First-principles data

cadmium germanium diphosphide chalcopyrite, +2.4% biaxial strain in the (110) plane, other dimensions held by PET-OMAD-S (machine-learned potential) → ΔE vs. the undeformed cell 12.70 meV/atom, mean in-plane stress (negative in compression) 3.637 GPa
NiPt in No. 51, at 9 GPa by PBEsol+SOC → DOS within ~0.4 eV of EF 1.613 states/eV per atom, highest spin magnetic moment among all atomic sites 0.538 Bohr magnetons, maximum on-site orbital magnetic moment (absolute value) 0.069 Bohr magnetons [experiment: Ni0.5Pt0.5 (alloy, Fm-3m) at ambient pressure: ordered moment = 0.28 μB (for Ni, magnetic diffuse neutron scattering)]
UAu2 in No. 65 by LDA → average volume per atom 19 Å³ per atom [experiment: UAu2 (P-3m1): volume = 20.30 Å³/atom (diffraction)]
Sc7Ni2Te2 in No. 44 by r2SCAN+rVV10 → average volume per atom 21 Å³ per atom
Ta5Mn4Co in No. 123, at 16 GPa by r²SCAN → net magnetization 0.2 μB per atom
Cu2Se3 in No. 63, +1.6% biaxial strain in the (010) plane by rev-vdW-DF2 → DOS within ~0.2 eV of EF 0.484 states/eV per atom, ΔE vs. the undeformed cell 1.506 meV/atom, mean in-plane stress (negative in compression) 0.922 GPa
NiAuSb4 in P4/mmm by r²SCAN → average volume per atom 24 Å³ per atom
YAgCuCd in No. 216 by optPBE-vdW → min. optical phonon freq. at Γ (imag. as negative) 87.01 cm^-1